DFT results

| compound | space group | case | measured | theory | result |
|---|---|---|---|---|---|
| Na3Ba2V2Se8 | P2, no. 3 | - | - | r2SCAN | volume per atom 28.2 A^3/atom |
| Ni3Be2Sb2 | R-3m, no. 166 | - | - | r2SCAN+rVV10 | density ρ 7.21 g/cc; ΔE vs. competing phases 69 meV atom⁻¹; E_coh 4.29 eV/atom; DOS at the Fermi level 0.27 per eV per atom |
| K2CdSiS4 | I-42m, no. 121 | - | - | HSEsol | computed minimum vertical gap between the valence and conduction bands 4.22 eV; density ρ 3.07 g/cc; ΔE vs. competing phases 28 meV atom⁻¹ |
| Ba2LuNbO6 | I4/m, no. 87 | ion: Mn4+ | - | a hybrid's calculation of manganese's light (HSE06 ΔSCF on r2SCAN+U's structure, scaled to measurement) | photon energy of the ²E_g → ⁴A_2g line of tetravalent manganese 1.84 eV |
| Mg2CO4 | Fd-3m, no. 227 | - | - | r2SCAN | ε_elec from r2SCAN 3.18 |
| Hg2GeTe4 | I-4 | start: r²SCAN | band gap = 0.4 eV (polycrystal, Goldsmid-Sharp estimate from the measured Seebeck maximum) | GW (G₀W₀@r2SCAN) | computed band-gap energy 0.84 eV |
| CaRuRh2B2 | Cmmm | - | - | r2SCAN | density ρ 7.83 g/cc; ΔE vs. competing phases 12 meV atom⁻¹; E_coh 5.84 eV/atom; DOS at the Fermi level 0.39 per eV per atom |
| Rb2Cd(SeO3)2 | R-3m | - | band gap = 4.75 eV (powder, UV-vis diffuse reflectance) | HSE06 | computed band-gap energy 5.30 eV |
| Nd2Zn6Ge3 | P-62m | - | - | PBE | E_form -0.42 eV/atom |
| Be2AuCrO4 | R-3m, no. 166 | - | - | r2SCAN+U | maximum magnetic moment on an individual atom 2.38 μ_B; magnetization 0.00 T; energetic preference for ferromagnetism over the lowest-lying alternative ordering -73 meV per magnetic atom |
| FrTlSnBr6 | F-43m, no. 216 | - | - | HSEsol | E_form -1.08 eV/atom |
| BaZnGeF6 | P21/m | - | - | r2SCAN+rVV10 | shear modulus 21 GPa; elastic modulus (E) 54.5 GPa |
| Ba2YTaO6 (barium yttrium tantalate) | I4/m, no. 87 | - | - | r2SCANh | E_form -3.49 eV/atom |
| TlSe-type indium monotelluride | - | - | formation enthalpy = -71.2 kJ/mol (298.15 K, direct synthesis in a calorimetric bomb) | r2SCAN | E_form -0.39 eV/atom |
| NaLiO | P4/nmm, no. 129 | - | - | HSE06 | computed band-gap energy 5.10 eV |
| K2AuI4 | P4/mmm | - | - | r2SCAN+rVV10 | volume per atom 40.8 A^3/atom |